Computed values

When rhombohedral Al3CrO6 (#146) is calculated with r2SCAN+U, Reuss's bound at 300 K, the Reuss bulk modulus at 300 K by r2SCAN+U is 241 GPa.

Measurements on MgCr2O4 (Fd-3m) find a bulk modulus of 189.6 GPa (with its pressure derivative fixed at 4, by X-ray diffraction, on a single crystal). We ran r2SCAN+U, Reuss's bound at 300 K on MgCr2O4 (Fd-3m) and found that its Reuss bulk modulus at 300 K by r2SCAN+U is 181 GPa.